Simulation summary

HSE06 hybrid DFT gives TiVW2 (F-43m) a density of states within about 0.2 eV of the Fermi level of 1.022 states/eV per atom and a mean Fermi velocity of 5.581 10⁵ m/s.
PET-OMat-S (machine-learned potential) gives Nb4Rh4SbSn3 (No. 215) (under biaxial strain of +1% in the (111) plane) an energy relative to the unstrained cell of 3.245 meV/atom and a mean in-plane stress, positive in tension of 2.517 GPa.
r2SCAN meta-GGA gives BaNi (No. 194) a lattice constant a of 5.158 Å, a lattice constant c of 4.704 Å, a density of 6.006 g/cm³ and a mean distance to the nearest neighbour of 2.777 Å.
B3PW91 gives Al2GaN3 (No. 164) (at 4 gigapascals) a theoretical band gap of 4.75 eV. Experiment gives Al2GaN3 (alloy, P63mc) a band gap of 4.87 eV (film, optical transmittance and reflectance).
r2SCAN+D3(BJ) predicts that AlNaP2S3Se3 (No. 1) has a volume of 22.4 Å³/atom.
SCAN+rVV10 gives AlTaTiW (No. 216) (remark: doubtful) a mean Fermi velocity of 1.905 10⁵ m/s.
vdW-DF3-opt2 gives Ag2Rb2SeTe (No. 187) (under biaxial strain of -3% in the (10-10) plane) a volume of 30.3 Å³/atom.
rev-vdW-DF2 predicts that graphite (carbon) (No. 194) (P63/mmc symmetry prior to optimization) has an energy relative to the diamond structure of -41.38 meV/atom.
r2SCAN meta-GGA gives CaSe2SnSr2Te2 (No. 10) (+2.4% shear, axes [001] and [010]) an energy relative to the unstrained cell of 1.502 meV/atom and a shear stress of 0.620 GPa.
PET-OMat-S+D3(BJ) (machine-learned potential) gives CdGa4P4Se (No. 160) (constrained to the CdGa4As4Se lattice) (remark: without LO-TO splitting) a highest zone-center phonon of 333 cm-1.
DFT (PBEsol) gives AlCuPd2 (No. 65) a theoretical band gap of 0.00 eV.
r2SCAN meta-GGA gives Nb2PtTa2 (No. 8) (+2.4% [010] uniaxial strain) a volume of 17.5 Å³/atom.
r2SCAN+rVV10 gives CaIrPtO6 (P312) a magnetic moment of 0.33 μB/atom.
MS2 gives AlVO4 (aluminum orthovanadate) (No. 216) (under biaxial strain of +2% in the (001) plane) an energy relative to the unstrained cell of 3.730 meV/atom and a mean in-plane stress, positive in tension of 1.445 GPa.
r2SCAN meta-GGA predicts that antifluorite Li2S (Fm-3m) has a volume of 15.3 Å³/atom. Experiment gives it a volume of 15.62 Å³/atom (diffraction).
TASK gives Cs3PS4 (No. 217) a hole mass (harmonic mean over directions) of 2.790 m_e.
PET-OMAD-S (machine-learned potential) predicts that NbTa2W3 (No. 35) has a volume of 16.6 Å³/atom.
BEEF-vdW predicts that F5K2MoO (No. 107) (remark: doubtful) has an electron effective mass of 7.63 m_e.
r2SCAN meta-GGA predicts that Hf2Mo (No. 63) has a longest distance from Mo to its first shell of neighbours of 2.989 Å.
DFT (PBEsol) gives AgKSe (No. 194) a volume of 26.6 Å³/atom. As measured, AgKSe (P4/nmm) has a volume of 25.84 Å³/atom (diffraction).
SevenNet-0+D3(BJ) (machine-learned potential) predicts that In3Ga3SSe5 (Cm) (+0.5% biaxial strain in the (001) plane) (remark: without LO-TO splitting) has a highest zone-center phonon of 283 cm-1.
DFT-LDA gives Rb3Br2Cl (Cmcm) a volume of 34.4 Å³/atom.
HISS predicts that Ba2Rh2Zn (No. 166) (under biaxial strain of -2.4% in the (0001) plane) has a density of states within about 0.2 eV of the Fermi level of 0.423 states/eV per atom, an energy relative to the unstrained cell of 3.559 meV/atom and a mean in-plane stress, positive in tension of -0.462 GPa.
DFT (PBEsol) gives Be2S2Se3TeZn4 (No. 5) a transverse speed of sound in a polycrystal of 2.655 km/s and an elastic Debye temperature of 323.8 K.